Calculated properties

MnFeTe₂ (P3̄m1), +1% equibiaxial strain in (0001)
functional: PBEsol
calculated band gap Eg: 0.0 eV

vacancy-ordered double perovskite Rb2SnBr6 (Fm-3m), -1.5% biaxial strain in the (001) plane
functional: PBEsol
calculated band gap Eg: 1.0 eV

Bi2FeGaO6 (R3)
functional: LDA+U
calculated band gap Eg: 1.9 eV

zinc-blende tin monocarbide
functional: PBEsol
calculated band gap Eg: 0.8 eV

RuIn3 (P42/mnm)
functional: HSE06@PBE
calculated band gap Eg: 0.6 eV

cubic barium zirconium oxide (Pm3̄m), +2% equibiaxial strain in (111)
functional: optB88-vdW
calculated band gap Eg: 2.8 eV
measured: unstrained BaZrO3 (cubic perovskite, Pm-3m): band gap = 5.3 eV

WTiCAl (R3m)
functional: PBE
calculated band gap Eg: 0.0 eV

MnFe3 (Pmm2), +1.6% biaxial strain in the (010) plane
functional: PBEsol
calculated band gap Eg: 0.0 eV

GaP (P63/mmc), at 1.5 GPa
functional: HSE06
calculated band gap Eg: 0.7 eV
measured: GaP (F-43m) at ambient pressure: band gap = 2.2 eV (surface-barrier photoresponse)

ordered Sb₂Se₀.₅S₀.₅ (P3̄m1), fixed Bi₄SeS cell
functional: PBE+D3
calculated band gap Eg: 0.0 eV

Hg4SSeTe2 (P-42m), on the lattice of Cd4SSeTe2
functional: r²SCAN0
remark: doubtful: the run may have ended in a false, metastable or unconverged electronic or spin state
calculated band gap Eg: 0.5 eV

NbWMoSi₆ (Fmm2), -1.2% equibiaxial strain in (001)
functional: revTPSS
calculated band gap Eg: 0.0 eV

rhombohedral tetraaluminium tricarbide (R3̄m), uniaxially strained by +2.4% along [11̄00]
functional: PBEsol
calculated band gap Eg: 1.1 eV
measured: unstrained Al4C3 (R-3m): band gap = 3.0 eV (approximate value)

Tl2ClI (R-3m), on the lattice of K2ClI
functional: PBEsol
calculated band gap Eg: 1.7 eV

ZrMo2O8 (C2/c), -3% biaxial strain in the (010) plane
functional: SCAN
calculated band gap Eg: 3.2 eV

cadmoselite (cadmium(II) selenide), uniaxially strained by +2% along [0001]
functional: PBEsol0
calculated band gap Eg: 1.8 eV
measured: unstrained CdSe (P63mc): band gap = 1.8 eV (295 K)